PBE+U run on HgNi2O4 in Fd-3m, No. 227 finished: volume = 11.8 Å³ per atom
DFT-r2SCAN run on Ga4As3N in Pm-3m, No. 221 finished: volume = 16.9 Å³ per atom
PET-OMat-S (machine-learned potential) run on tetragonal diplatinum silicide finished: volume = 15.7 Å³ per atom [expt.: volume 15.49 Å³/atom (diffraction)]
BEEF-vdW run on In2Al2AsSb3 in Fmm2 finished: volume = 31.8 Å³ per atom
DFT-PBEsol run on Y3PS2 in C2/c, No. 15 finished: volume = 20.9 Å³ per atom
OFR2 run on TiNb3CN3 in P3m1, +0.8% biaxial strain in the (0001) plane finished: volume = 10.7 Å³ per atom
AM05 run on AuS (gold monosulfide) in P21/c, No. 14 (remark: doubtful: it relaxed to a cell whose proportions differ from the given one's by over 8%) finished: volume = 19.3 Å³ per atom
DFT-r2SCAN run on Pt2Ga in P63/mmc, No. 194 finished: volume = 15.0 Å³ per atom [expt.: Pt2Ga (Pmma): volume 14.67 Å³/atom (diffraction)]
PET-OMat-S+D3(BJ) (machine-learned potential) run on SrAsH in R3m, +0.75% biaxial strain in the (0001) plane finished: volume = 21.7 Å³ per atom
rev-vdW-DF2 run on BaZnSb2 in P4/nmm, No. 129, +0.8% biaxial strain in the (001) plane finished: volume = 31.2 Å³ per atom
HSE06+D3 run on C8H4N2 in P21/c, at 1 GPa finished: volume = 10.6 Å³ per atom [expt.: C8H4N2 (P21/c) at ambient pressure: volume 11.77 Å³/atom (293 K, diffraction)]
DFT-r2SCAN run on Bi2Ge2Se7 in C2/m, No. 12 finished: volume = 30.5 Å³ per atom
DFT-r2SCAN run on monoclinic Y2O3 in C2/m, at 5 GPa finished: volume = 13.3 Å³ per atom [expt.: Y2O3 (Ia-3) at ambient pressure: volume 14.91 Å³/atom (diffraction)]
DFT-r2SCAN run on InGa5Al2As8 in C2, No. 5, at 3 GPa finished: volume = 22.6 Å³ per atom
DFT-r2SCAN run on Cu2GeTe3 (copper germanium telluride) in Cc, No. 9 finished: volume = 26.8 Å³ per atom
DFT-PBEsol run on FeVP2O8F2 in P-1, No. 2 finished: volume = 11.8 Å³ per atom